When PtIn2 (Fm-3m) is calculated with r²SCAN, the volume is 21.9 Å³/atom. In the lab, it shows a volume of 21.37 Å³/atom (diffraction).

When Fe₂RuCaBa₂O₉ (P3̄m1, no. 164) is calculated with SevenNet-0 (machine-learned potential), the volume is 13.0 Å³/atom.

We ran GGA-PBEsol on Ti₃SiO₈ (P3m1, no. 156) and found that its volume is 22.3 Å³/atom.

When scheelite SrWO4 (I41/a) is calculated with MACE-MPA-0 (machine-learned potential), the volume is 15.4 Å³/atom.

We ran GGA-PBEsol on Ag12Sn3Sb (Fmm2) and found that its volume is 18.3 Å³/atom.

We ran r²SCAN on GaAu₂Mg (P6₃/mmc, no. 194) and found that its volume is 18.1 Å³/atom. Measurements on it find a volume of 17.91 Å³/atom (297 K, diffraction).

When Ru₃HfBa₄O₁₂ (R3̄m, no. 166) is calculated with MACE-MPA-0 (machine-learned potential), the volume is 14.5 Å³/atom.

When Cs3KHf4Te8 (R3m) is calculated with HSE06, the volume is 33.4 Å³/atom.